Simulation summary

LuHfTaO6 (Pc), start: r²SCAN / GW (G0W0 from r2SCAN) / calculated bandgap energy 6.0 eV
double perovskite Ba2MnMoO6 (Fm-3m) / r2SCAN+U+rVV10 / minimum of the donor d character at the valence band edge and the acceptor d character at the conduction band edge 54 %
ZrNCl3 (Immm) / DFT (PBE) / E_f -1.3 eV atom⁻¹
HfCo2 (P63/mmc) / r2SCAN meta-GGA / cell volume per atom 14 Å3/atom; vs experimental value: HfCo2 (Fd-3m): volume 13.68 Å³/atom (diffraction)
BaCaFe2O5 (P4/m) / r2SCAN meta-GGA / cell volume per atom 13 Å3/atom
NaMg2InTe4 (I-42m) / r2SCAN+rVV10 / calculated minimum vertical gap between the valence and conduction bands 2.35 eV
RbSnF3 (R3m) / rev-vdW-DF2 / cell volume per atom 21 Å3/atom; vs experimental value: RbSnF3 (P21/c): volume 20.64 Å³/atom (296 K, diffraction)
rhombohedral europium oxide fluoride / DFT (PBEsol) / energy to promote an f electron to empty band states (Hubbard-I limit) 8.4 eV